Computed values

Ca4GeS5 in I4 by HISS+SOC => volume 22.8 Å³/atom
ordered Al0.5In0.5N in Pmc21 by PET-OMAD-S (machine-learned potential) => volume 12.8 Å³/atom
Ba3Zr2SnO9 in P-3m1 by PBEsol => volume 14.4 Å³/atom
Cd3S2Se in Cmc21 by Stillinger-Weber (force field) => volume 25.7 Å³/atom
F6LiTlZr in P312, +3% isotropic strain within the (0001) plane by AM05 => volume 18.0 Å³/atom
O5PV in P4/nmm by vdW-DF2 => volume 12.2 Å³/atom; vs measured: O5PV (Pnma): volume = 11.87 Å³/atom (diffraction)
Si2Sn in I-4m2, -1% isotropic strain within the (001) plane by r²SCAN => volume 24.3 Å³/atom
Bi3O4Se2Y in Amm2, +1% isotropic strain within the (001) plane by r²SCAN => volume 18.6 Å³/atom
ordered Sr0.5Ca0.5Al2PtPb in Amm2 by r2SCAN+SOC => volume 22.2 Å³/atom
InGaO3 in Cmc21 by SCAN+rVV10 => volume 12.2 Å³/atom; vs measured: InGaO3 (P63/mmc): volume = 11.42 Å³/atom (diffraction)
AgPd in P-6m2 by LDA => volume 15.0 Å³/atom
CoCu4FeTa2 in Cmmm by PET-OMat-S (machine-learned potential) => volume 12.9 Å³/atom
Ge2Mg4PtZn in P-6m2 by PET-OMat-S (machine-learned potential) => volume 18.7 Å³/atom
cinnabar HgTe, -1% isotropic strain within the (11-20) plane by r²SCAN => volume 32.3 Å³/atom; vs measured: unstrained HgTe (F-43m): volume = 33.50 Å³/atom (diffraction)
ordered Sr0.5Ca0.5O in P4/nmm, superlattice with a 2 + 2 repeat by revTPSS => volume 15.8 Å³/atom
AsBaO6Sb in P312, at 16 GPa by TM => volume 13.0 Å³/atom
Cs2FI3V in Immm by HSEsol => volume 35.5 Å³/atom
TiCuZnAl in Pmmm by r²SCAN => volume 14.2 Å³/atom
Co2RuW in P4/mmm by HSE06 => volume 12.1 Å³/atom
AgIn2LaMg3 in P-4m2 by PET-OMAD-S (machine-learned potential) => volume 24.4 Å³/atom
Ca2N2Ru in I4/mmm by PBEsol => volume 15.4 Å³/atom
Ge2SrZn2 in C2/m by r²SCAN => volume 20.2 Å³/atom
LiPtTi4 in P4/mmm, -0.8% isotropic strain within the (110) plane by PBEsol => volume 16.1 Å³/atom
MnP-type GePt, +0.75% isotropic strain within the (100) plane by PBEsol => volume 16.3 Å³/atom; vs measured: unstrained GePt (Pnma): volume = 16.08 Å³/atom (diffraction)